DFT results

r²SCAN+U predicts that FeF3 [P63/mmc] has a largest atomic moment of 4.06 μB, a magnetisation of 0.00 T and a lead of parallel spins over the best other order of -182 meV per magnetic atom. When FeF3 (R-3c) is measured, the saturation magnetisation is 0.004 T (300 K, weak ferromagnetic moment). When FeF3 (pyrochlore, Fd-3m) is measured, the ordered moment is 3.32 μB (for Fe, neutron diffraction).

r²SCAN+U gives Mg2NiIrO6 [R3] (remark: the magnetic order is undecided) a net magnetic moment of 0.00 μB per atom.

PBE gives CsSbF6 [R-3m] a volume of 20.8 Å³ per atom. Measurements on CsSbF6 (R-3) find a volume of 18.62 Å³/atom (diffraction).

r²SCAN predicts that CsAu5Si2P8 [Pm] has a bulk modulus of 37 GPa.

r²SCAN predicts that KU2O6 [P4/nmm] has a volume of 16.8 Å³ per atom.

r²SCAN+rVV10 gives GdHBr [R-3m] a largest atomic moment of 6.97 μB, a magnetisation of 0.00 T and a lead of parallel spins over the best other order of -128 meV per magnetic atom.

r²SCAN predicts that CsRhSn4 [I4/mcm] has a shear modulus of 18 GPa and a Young's modulus of 46 GPa.

r²SCAN+U gives hashemite (BaCrO4) a volume of 15.4 Å³ per atom. In the lab, it shows a volume of 15.38 Å³/atom (diffraction).

r²SCAN+rVV10 predicts that Cs2TiS6 [C2/c] has a formation energy of -1.05 eV per atom.

r²SCAN predicts that Nb2FeB2H [P4/mbm] has a density of 7.52 g/cm³, an energy above competing phases of 15 meV/atom, a cohesive energy of 5.93 eV/atom and a states at Fermi level of 0.27 per eV per atom.

r²SCAN+U gives RbCuFeF7 [Pc] a formation energy of -2.38 eV per atom.

HSE06+D3 gives LuI3 [P6_3/mmc] a computed least direct gap of 2.55 eV, a density of 5.28 g/cm³ and an energy above competing phases of 140 meV/atom. Experiment gives LuI3 (BiI3 type, R-3) a density of 5.6 g/cm³ (single crystal). Experiment gives LuI3 (R-3) a band gap of 4.2 eV.

r²SCAN predicts that Be4GaNTe4 [I-4] has a formation energy of -0.49 eV per atom.

HSE06 predicts that LiCa2P [P63/mmc] has a computed band gap of 0.00 eV.

r²SCAN+U gives Cs2ZnVF6 [Fm-3m] (remark: the magnetic order is undecided) a net magnetic moment of 0.30 μB per atom.

r²SCAN predicts that CsNbO3 [P-1] has a density of 4.82 g/cm³, an energy above competing phases of 15 meV/atom and a cohesive energy of 5.85 eV/atom.

r²SCAN gives NaIn2GaF6 [Fm-3m] a bulk modulus of 51 GPa.

r²SCAN gives LaRh3B2 [P6/mmm] a net magnetic moment of 0.00 μB per atom.

r²SCAN gives Sr2FeMoO6 [I4/m] a largest atomic moment of 3.74 μB, a magnetisation of 0.38 T, a size of the spin polarisation at Fermi level of 100 % and a lead of parallel spins over the best other order of 123 meV per magnetic atom. Measurements on it find a saturation magnetisation of 0.25 T (298 K).

PBE predicts that AlB2-type GdB2 has a net magnetic moment of 0.00 μB per atom.

r²SCAN+rVV10 gives BiAsPoS2 [P2_1/c] a density of 6.62 g/cm³, an energy above competing phases of 79 meV/atom and a cohesive energy of 3.03 eV/atom.

r²SCAN predicts that CrBe3 [Pm-3m] has a density of 3.77 g/cm³, an energy above competing phases of 134 meV/atom, a cohesive energy of 3.80 eV/atom and a states at Fermi level of 0.23 per eV per atom.

PBE gives tetragonal Mn3Ge a net magnetic moment of 0.24 μB per atom. In the lab, it shows a saturation moment per atom of 0.23 μB (D0_22, 298 K, composition Mn3.4Ge).

r²SCAN predicts that NaInF4 [P2/c] has a density of 4.27 g/cm³.

r²SCAN+D4 gives H2SCl2O4 [Cm] a volume of 14.5 Å³ per atom.

r²SCAN gives Eu2Pd5Au [P4/mmm] (remark: the magnetic order is undecided) a largest atomic moment of 6.54 μB, a magnetisation of 0.00 T, a size of the spin polarisation at Fermi level of 0.0 % and a lead of parallel spins over the best other order of -2 meV per magnetic atom.

PBE predicts that Rh3CuGa2 [P-3m1] has a density of 10.39 g/cm³, an energy above competing phases of -48 meV/atom, a cohesive energy of 4.83 eV/atom and a states at Fermi level of 0.49 per eV per atom.

PBE predicts that AlB2-type VB2 [P6/mmm] has a net magnetic moment of 0.00 μB per atom.

r²SCAN gives NaBaSb [F-43m] a density of 3.77 g/cm³, an energy above competing phases of 79 meV/atom and a cohesive energy of 2.88 eV/atom.

r²SCAN+D4 predicts that NO3Br [Cmc2_1] has a density of 2.91 g/cm³ and an energy above competing phases of 47 meV/atom.

r²SCAN gives GdSbTe [P4/nmm] a volume of 28.8 Å³ per atom.

HSE06 gives Tl3VO4 [I-42m] a computed band gap of 1.02 eV.